CdCr2Se4 (Fd-3m, cubic), in the CdCr2S4 lattice; HSEsol; net magnetic moment μ 0.86 μ_B/atom; vs expt.: unstrained CdCr2Se4 (spinel, Fd-3m): saturation moment per atom = 0.771 μB (4 K)
CsAgO (I4/mmm, tetragonal); TPSS; me* 0.45 mₑ
MgZn2SeTe2 (Imm2, orthorhombic), -1.6% (001) biaxial strain; GGA-PBEsol; average volume per atom 27.2 Å^3/atom
EuPd2As2 (P4/mmm); PBE+U; net magnetic moment μ 1.40 μ_B/atom
ordered Be5Zn0.5Cd0.5O6 (P1, triclinic), +3% equibiaxial strain in (010), other strain components zero; GGA-PBE; average distance from each atom to its closest neighbor 1.692 Å; shortest Be–neighbor distance in the first coordination shell 1.597 Å; longest Be–X distance (X = first-shell neighbor) 2.023 Å
PbGe9 (Imm2, orthorhombic); GGA-PBEsol; enthalpy of formation 0.07 eV per atom
ordered Hf0.75Zr0.25O2 (Pmm2, orthorhombic); GGA-PBE (remark: doubtful); directional harmonic mean hole mass ⟨1/mh*⟩⁻¹ 1.213 mₑ
Ni3Ag3Bi2 (Pm, monoclinic); GGA-PBEsol; average volume per atom 17.0 Å^3/atom
Mg2CaCl6 (C2/m); PBE+D3(BJ); compression modulus 21 GPa
NaFeBr4 (P4/mmm); GGA-PBEsol; maximum site-projected spin moment 3.477 μB
ScNbMo2Fe2 (Imm2, orthorhombic), under uniaxial strain of -0.5% in the [010] direction; PW91; average volume per atom 15.4 Å^3/atom
α-quartz GeO2 (P3_221, trigonal), +3% equibiaxial strain in (0001), other strain components zero; GGA-PBEsol; elastic strain energy 4.624 meV/atom; average in-plane stress (tensile positive) 2.109 GPa
ordered Mg0.2Zn0.8Se (R3m, rhombohedral); GGA-PBEsol; me* 0.10 mₑ
CoPtNi2Si4 (Pm, monoclinic), under uniaxial strain of -0.8% in the [100] direction; SevenNet-0 (machine-learned potential); average volume per atom 12.8 Å^3/atom
Cr2Se3 (R-3); DFT-LDA; D(E) averaged from about 0.2 eV below to about 0.2 eV above EF 0.157 states/eV per atom; maximum site-projected spin moment 2.898 μB; vs expt.: ordered moment = 2.6 μB (for Cr, 6.5 K, quoted from the magnetic structure study of Adachi et al.)
ordered AlP0.5Sb0.5 (P3m1, trigonal), under uniaxial strain of -1.5% in the [11-20] direction; PBEsol+D3 (remark: doubtful: the gap is so narrow that the bands may be inverted); me* 0.17 mₑ
CoAgBr2 (R3m, rhombohedral); SevenNet-l3i5 (machine-learned potential); average volume per atom 26.3 Å^3/atom
BaSr2Ru3O9 (Cmmm, orthorhombic); SevenNet-l3i5 (machine-learned potential); average volume per atom 12.9 Å^3/atom
SnSSe, sheet; GGA-PBE (remark: doubtful); ionization potential (IP) 6.50 eV
ordered GaTe0.25Se0.5S0.25 (Cm, monoclinic), -2.4% (001) biaxial strain; HSE06@PBE; calculated smallest valence-to-conduction band gap at the same k-point 1.257 eV
ordered Al0.5In0.5GaO3 (P-3m1, trigonal); HSE06@PBE (remark: doubtful: the step to a band edge, which was taken from another method's bands, may not hold here); calculated E_gap 3.55 eV
delta-WN, external pressure of 4 GPa; PET-MAD-S 1.6 (machine-learned potential); min. optical phonon freq. at Γ (imag. as negative) 414.4 1/cm
WMoSi4 (Cmmm), +1.5% biaxial strain in the (100) plane; DFT-LDA; min. optical phonon freq. at Γ (imag. as negative) 175.7 1/cm
ferroelectric LiNbO3 (R3c); GGA-PBE; lattice parameter a 5.186 Å; lattice constant c 14.00 Å; density ρ 4.517 g/cc; average distance from each atom to its closest neighbor 1.924 Å; vs expt.: a = 5.148, c = 13.863 Å (single crystal, congruent composition), density = 4.64 g/cm³ (298 K)